Calculated properties

compound; symmetry; case; functional; result; expt.
P4S6; P21/c; -; r2SCAN+rVV10; magnetization M 0.00 Bohr magnetons per atom; -
Zn2SiO4; I-42d; interstitial As; r2SCAN, against HSE06's band edges; "donor ionisation energy (EC − ED) 1.01 eV; EA − EV 3.92 eV; deepest defect level measured from the nearest band edge 2.32 eV"; -
(301) LaAl12 surface; I4/mmm; -; DFT (r2SCAN); surface energy σ 1.00 J/m2; -
LaScTa2(PO4)4(SO4)2; P1; -; hybrid DFT (HSE06); formation enthalpy -2.50 eV per atom; -
Sr3PbZr4(AsO4)8; C2/m; no spin; r2SCANh; formation enthalpy -2.29 eV per atom; -
lanthanum iodide; Cmcm; -; r2SCAN+rVV10; calculated electronic band gap 2.16 eV; band gap 3.3 eV
MgTiGa2; P4/mmm; -; DFT (r2SCAN); "shear modulus G 69 GPa; Young's modulus of elasticity 163 GPa"; -
FeGa15Si16O48; P31m; -; DFT (r2SCAN); formation enthalpy -2.44 eV per atom; -
(101) Fe3Ir13 surface; Amm2; -; DFT (r2SCAN); surface energy σ 2.87 J/m2; -
CaZrN2; R-3m; -; r2SCAN+rVV10; formation enthalpy -1.84 eV per atom; -
HfNb2Re; Fm-3m; -; DFT (r2SCAN); formation enthalpy -0.10 eV per atom; -
InIr2O6; P2_1/m; point defect P_i; DFT (r2SCAN); "V(host + one P atom) − V(host) 19.3 Å³; change in total magnetic moment of the cell on adding one P atom 1.33 Bohr magnetons"; -
Ba3Bi2Te2S4; R-3m; -; r2SCAN+rVV10; "elongation of the equilibrium morphology 1; flatness of the crystal's equilibrium form 3.26; percentage of total facet area from the dominant form in the equilibrium morphology 57 %; surface energy weighted by Wulff facet area fractions 0.27 J/m2; formation energy at a particle size of 5 nm -1.374 eV per atom; sphericity of the Wulff shape 0.69"; -
CsCuO; I4/mmm; -; hybrid DFT (HSE06); formation enthalpy -0.98 eV per atom; -
BiV47N24; Cm; dilute Bi impurity; DFT (r2SCAN); "impurity solution enthalpy 6.12 eV; dopant solution energy at the solubility limit 6.12 eV; dopant relaxation volume 12.7 Å³; binding energy E_bind between a dopant atom and a vacancy 2.78 eV"; -
(10-12) MnFeAl surface; P6_3/mmc; -; DFT (r2SCAN); workfunction 4.28 eV; -